Computed values

Calculations on hexagonal Zn4InScO7 [P63/mmc, hexagonal] with SevenNet-0 (machine-learned potential) (remark: without LO-TO splitting) yield a highest-frequency Γ mode without LO–TO splitting of 640 cm-1.
Calculations on orthorhombic InAlPSb [Pmm2, orthorhombic] (fixed GaAlPSb cell) with GGA-PBE (remark: without LO-TO splitting) yield a highest-frequency Γ mode without LO–TO splitting of 419 cm-1.
Calculations on cubic Li3Ag [Fm-3m, cubic] (+2.4% biaxial strain in (001), no Poisson relaxation) with r²SCAN (remark: without LO-TO splitting) yield a highest-frequency Γ mode without LO–TO splitting of 347 cm-1.
With GGA-PBE, we obtain for GeSi3 [P-4m2] (-1.5% biaxial strain in the (001) plane) (remark: without LO-TO splitting) a highest-frequency Γ mode without LO–TO splitting of 486 cm-1. As measured, Si0.75Ge0.25 (diamond-type random alloy, Fd-3m) has a highest zone-centre phonon of 502 cm⁻¹ (film, 300 K, Raman scattering).
Calculations on trigonal Te [P3121] (+1.5% uniaxial strain along [11-20], other dimensions held) with DFT-LDA (remark: without LO-TO splitting) yield a highest-frequency Γ mode without LO–TO splitting of 125 cm-1. Experiment gives unstrained Te (P3221) a highest zone-centre phonon of 141 cm⁻¹ (Raman at room temperature).
With PET-OMat-S+D3(BJ) (machine-learned potential), we obtain for trigonal InGa3Se3S [P3m1, trigonal] (remark: without LO-TO splitting) a highest-frequency Γ mode without LO–TO splitting of 298 cm-1.
Calculations on cubic tritin tetranitride [I-43d, cubic] with r²SCAN (remark: without LO-TO splitting) yield a highest-frequency Γ mode without LO–TO splitting of 729 cm-1.
With optB88-vdW, we obtain for tetragonal barium metatitanate [P4mm, tetragonal] (at p = 8 GPa) (remark: without LO-TO splitting) a highest-frequency Γ mode without LO–TO splitting of 505 cm-1. As measured, BaTiO3 (P4mm) at ambient pressure has a highest zone-centre phonon of 515 cm⁻¹ (single crystal, Raman).
With PET-MAD-S 1.6 (machine-learned potential), we obtain for SiGe [P-3m1] (on the lattice of SiSn) (remark: without LO-TO splitting) a highest-frequency Γ mode without LO–TO splitting of 385 cm-1. In experiments on Si0.5Ge0.5 (diamond-type random alloy, Fd-3m), the highest zone-centre phonon is 490 cm⁻¹ (film, 300 K, Raman scattering).
With SevenNet-0 (machine-learned potential), we obtain for SnSrHf2O6 [P4/mmm] (remark: without LO-TO splitting) a highest-frequency Γ mode without LO–TO splitting of 812 cm-1.
Calculations on hexagonal CaPd5 [P6/mmm, hexagonal] (under biaxial strain of -0.8% in the (0001) plane) with GGA-PBEsol (remark: without LO-TO splitting) yield a highest-frequency Γ mode without LO–TO splitting of 294 cm-1.
With MACE-MPA-0 (machine-learned potential), we obtain for AlSiGeNbO8 [I-4m2] (remark: without LO-TO splitting) a highest-frequency Γ mode without LO–TO splitting of 957 cm-1.
With GGA-PBE, we obtain for LaF3 [Pm-3m] (remark: without LO-TO splitting) a highest-frequency Γ mode without LO–TO splitting of 323 cm-1.
Calculations on trigonal elemental sulfur [P3221, trigonal] (at p = 3 GPa) with PBE+D3(BJ) (remark: without LO-TO splitting) yield a highest-frequency Γ mode without LO–TO splitting of 436 cm-1. Measurements on S (Fddd) at ambient pressure find a highest zone-centre phonon of 476.8 cm⁻¹ (vibrational spectroscopy below 20 K).
With MACE-MPA-0 (machine-learned potential), we obtain for tetragonal WVN2 [P4/mmm, tetragonal] (remark: without LO-TO splitting) a highest-frequency Γ mode without LO–TO splitting of 387 cm-1.
With r²SCAN, we obtain for hexagonal Al3Ir [P63/mmc, hexagonal] (remark: without LO-TO splitting) a highest-frequency Γ mode without LO–TO splitting of 421 cm-1.